{"compound": "Pt₃Mo", "space_group": "Pmmm, No. 47", "system": "(110) face, 6.8 Å film", "method": "HSEsol", "theoretical band-gap energy [eV]": 0.00}
{"compound": "Co2NiAl5", "space_group": "I4mm", "system": "(100) surface, 9.9 Å film", "method": "HSE12", "theoretical band-gap energy [eV]": 0.00}
{"compound": "calcium zirconate", "space_group": "Cmcm, No. 63", "system": "(010) face, 10.3 Å film", "method": "HSE", "theoretical band-gap energy [eV]": 2.79}
{"compound": "GaIn₄P₄Sb", "space_group": "Imm2, No. 44", "method": "HSE12s+SOC", "theoretical band-gap energy [eV]": 0.64}
{"compound": "Pt₂Fe₂V", "system": "(001) film, about 8 Å thick ({110} on the underlying tetragonal axes), with Ir for the outermost Pt", "method": "r²SCAN", "remark": "doubtful", "theoretical band-gap energy [eV]": 0.00}
{"compound": "Ni6Ge2Si", "space_group": "P-62m", "system": "(10-10) surface, 11.1 Å film", "method": "HSE12s", "theoretical band-gap energy [eV]": 0.00}
{"compound": "sodium tungstate", "space_group": "R-3, No. 148", "method": "evGW@r2SCAN", "remark": "doubtful: the k-mesh, or the interpolation on it, may be too coarse", "theoretical band-gap energy [eV]": 7.73}
{"compound": "PdRh₂Ti₃", "space_group": "P4/mmm, No. 123", "system": "(110) face, 8.2 Å film", "method": "HSE", "theoretical band-gap energy [eV]": 0.00}
{"compound": "cadmium oxide", "space_group": "P6₃/m, No. 176", "system": "(10-10) face, 19.7 Å film", "method": "HSE", "theoretical band-gap energy [eV]": 1.32, "observed": "bulk CdO (Fm-3m): optical gap = 2.1 eV (mostly optical values, may exceed electronic gap)"}
{"compound": "Pd₃Mg₂Sb", "space_group": "P-3m1, No. 164", "system": "(11-20) face, 9.1 Å film", "method": "GGA-PBEsol", "theoretical band-gap energy [eV]": 0.00}
{"compound": "calcium pyrovanadate", "space_group": "C2/m, No. 12", "system": "(110) face, 16.7 Å film", "method": "HISS", "theoretical band-gap energy [eV]": 5.64, "observed": "bulk Ca2V2O7 (P-1): band gap = 2.67 eV (powder, UV-visible absorption edge)"}
{"compound": "InAl4N5", "space_group": "I-4", "method": "MGGAC", "theoretical band-gap energy [eV]": 3.79, "observed": "Al0.8In0.2N (alloy, P63mc): band gap = 4.44 eV (film, in the basal plane, 300 K, spectroscopic ellipsometry)"}
{"compound": "Bi2S2Te", "space_group": "R3m", "system": "sheet, 2 layers", "method": "GW (G0W0 from r2SCAN)", "theoretical band-gap energy [eV]": 0.93}
{"compound": "lithium peroxide", "space_group": "Pnma, No. 62", "system": "(110) face, 7.9 Å film", "method": "HSE12s", "theoretical band-gap energy [eV]": 4.54, "observed": "bulk LiO (P63/mmc): optical gap = 3.0 eV (powder, 295 K, UV/Vis diffuse reflectance)"}
{"compound": "dicalcium manganate", "system": "(010) film, about 14 Å thick (on the ordered crystal's own axes), with Pb for the outermost Ca", "method": "HSE", "theoretical band-gap energy [eV]": 2.25}
{"compound": "PbSnCs₂Br₆", "space_group": "P4/m, No. 83", "method": "HSE", "theoretical band-gap energy [eV]": 1.79}
{"compound": "CuNiF₆", "space_group": "R-3, No. 148", "system": "(11-20) face, 4.9 Å film", "method": "HSE", "theoretical band-gap energy [eV]": 2.98}
{"compound": "Ru₂LaSiAs", "space_group": "I4mm, No. 107", "system": "(100) face, 6.3 Å film", "method": "GGA-PBEsol", "theoretical band-gap energy [eV]": 0.00}
{"compound": "BiCaLi", "space_group": "Pnma, No. 62", "system": "(100) face, 15.4 Å film", "method": "vdW-DF-C09", "theoretical band-gap energy [eV]": 0.58}
{"compound": "chromium monogermanide", "space_group": "P6/mmm, No. 191", "system": "(10-10) face, 10.0 Å film", "method": "HSE", "theoretical band-gap energy [eV]": 0.00}
{"compound": "Y₄SeS₃", "space_group": "Cmmm, No. 65", "method": "DFT-LDA", "theoretical band-gap energy [eV]": 0.00}
{"compound": "Pd₃V₂", "space_group": "I4/mmm, No. 139", "method": "HSE", "theoretical band-gap energy [eV]": 0.00}
{"compound": "SnPb₄Se₄Te", "space_group": "Cm, No. 8", "system": "(010) face, 8.7 Å film", "method": "DFT-LDA", "theoretical band-gap energy [eV]": 0.92, "observed": "bulk SnPb4Se4Te (alloy, Fm-3m): band gap = 0.14 eV (300 K, handbook value)"}
{"compound": "AlCrSe₃", "space_group": "Cmc2₁, No. 36", "method": "HSE", "theoretical band-gap energy [eV]": 1.24}